Computed values

formula & space group & case & theory & remark & result & measured \\
\hline
MgCdSTe & P3m1 & +3% biaxial strain in the (0001) plane & r2SCAN & without LO-TO splitting & highest phonon wavenumber at q = 0 (without LO–TO splitting) 342 cm⁻¹ & - \\
ZrTaC2 & P4/mmm & - & r2SCAN & - & average volume per atom 12 Å³/atom & - \\
Al2NP & P3m1 & at 20 GPa & PBE & - & lattice parameter a 3.329 Å; c 11.11 Å; density 3.083 g cm⁻³; average nearest-neighbor distance 1.986 Å; minimum first-shell distance around N 1.839 Å; d_max from N to its first coordination shell 1.967 Å & - \\
Ga3P2As & Imm2 & - & PBE+D3 & - & average volume per atom 21 Å³/atom & - \\
NaCu2Br3 & Cmcm & - & PBEsol & - & effective mass of electrons 0.31 m₀ & - \\
alpha-cristobalite silica & - & -1.2% biaxial strain in the (001) plane & HSE06@PBE & - & theoretical energy band gap 7.4 eV & unstrained SiO2 (amorphous, fused silica): band gap = 8.9 eV \\
SbBPAs & R3m & on the lattice of TlBPAs & PBEsol & - & density of states at the Fermi level 0.441 states/eV per atom; Fermi velocity averaged over the Fermi surface 5.555 10⁵ m/s & - \\
CaTe & P63/mmc & - & HSE06@PBE & - & theoretical minimum direct band gap 3.139 eV & - \\
Fe5B2Si & I4/mcm & +1.5% uniaxial strain along [001] & revTPSS & - & net spin moment 1.2 Bohr magnetons per atom & Fe5B2Si (I4/mcm): net moment = 1.13 μB/atom (at 5 K, from the magnetisation in 5 T, on a polycrystal) \\
BaPbSn2O6 & P4/mmm & at 10 GPa & HSE06@PBE & - & theoretical minimum direct band gap 4.404 eV & - \\
MgPbSSe & R3m & - & PBEsol & without LO-TO splitting & highest phonon wavenumber at q = 0 (without LO–TO splitting) 235 cm⁻¹ & - \\
TiPdAlAs & Pmn21 & +0.8% uniaxial strain along [010] & PBE & - & d_max from As to its first coordination shell 2.845 Å; mean transverse normal strain -0.255 % & - \\